First-principles data

1. CsRbO (#216): PET-MAD-S 1.6 (machine-learned potential) (remark: without LO-TO splitting) highest-frequency Γ mode without LO–TO splitting 143 cm^-1
2. SrNiZnAl₂ (#107), in the SrPtZnAl₂ lattice: HSE (remark: without LO-TO splitting) highest-frequency Γ mode without LO–TO splitting 267 cm^-1
3. Y₂CoPtB (#123), +3% isotropic strain within the (110) plane: HSE (remark: without LO-TO splitting) highest-frequency Γ mode without LO–TO splitting 586 cm^-1
4. Pb5C2Ge3 (Cm): PET-OMat-S (machine-learned potential) (remark: without LO-TO splitting) highest-frequency Γ mode without LO–TO splitting 432 cm^-1
5. Ca₂IrH₅ (#107), in the Sr₂IrH₅ lattice: PET-OMAD-S (machine-learned potential) (remark: without LO-TO splitting) highest-frequency Γ mode without LO–TO splitting 1935 cm^-1
6. Li₃TaSSe₃ (#160): r²SCAN (remark: without LO-TO splitting) highest-frequency Γ mode without LO–TO splitting 450 cm^-1
7. Ti4Fe (I4/m), -0.8% biaxial strain in the (001) plane: MACE-MPA-0 (machine-learned potential) (remark: without LO-TO splitting) highest-frequency Γ mode without LO–TO splitting 228 cm^-1
8. Hf2SnS4TeSe (Cm), +1.12% shear strain between [100] and [010]: r2SCAN+D3(BJ) (remark: without LO-TO splitting) highest-frequency Γ mode without LO–TO splitting 319 cm^-1
9. LaLuSe₃ (#62): r²SCAN (remark: without LO-TO splitting) highest-frequency Γ mode without LO–TO splitting 208 cm^-1
10. barium peroxide (#63): GAM (remark: doubtful: it relaxed to a cell whose proportions differ from the given one's by over 8%; without LO-TO splitting) highest-frequency Γ mode without LO–TO splitting 833 cm^-1; vs experiment: BaO2 (I4/mmm): highest zone-centre phonon 843 cm⁻¹ (powder, Raman)
11. Ti₄Ta₄SiGe₃ (#38): MACE-MPA-0 (machine-learned potential) (remark: without LO-TO splitting) highest-frequency Γ mode without LO–TO splitting 343 cm^-1
12. Ba₂AgAs (#166): DFT-LDA (remark: without LO-TO splitting) highest-frequency Γ mode without LO–TO splitting 130 cm^-1
13. PdIn (Pm-3m), -0.8% uniaxial strain along [110]: DFT-LDA (remark: without LO-TO splitting) highest-frequency Γ mode without LO–TO splitting 152 cm^-1
14. Cu₂HgSnSe₂Te₂ (#42), -1% axial strain in the [010] direction: SevenNet-0 (machine-learned potential) (remark: without LO-TO splitting) highest-frequency Γ mode without LO–TO splitting 179 cm^-1
15. vacancy-ordered double perovskite cesium hexachlorostannate(IV) (#225): GGA-PBEsol (remark: without LO-TO splitting) highest-frequency Γ mode without LO–TO splitting 292 cm^-1; vs experiment: highest zone-centre phonon 308 cm⁻¹ (vacancy-ordered double perovskite, powder, Raman spectroscopy)
16. In₄Al₂AsPSb₄ (#5), pressure: 2 GPa: SevenNet-l3i5 (machine-learned potential) (remark: without LO-TO splitting) highest-frequency Γ mode without LO–TO splitting 367 cm^-1